Calculations on hexagonal CdS (space group P63mc, no. 186) (at 1 GPa) with DFT (PBE) (remark: without LO-TO splitting) yield a highest-frequency Γ mode without LO–TO splitting of 288 cm⁻¹. When CdS (F-43m) is measured, the highest zone-centre phonon is 246 cm⁻¹ (film, 4.1 nm, 100 K, in situ resonant Raman).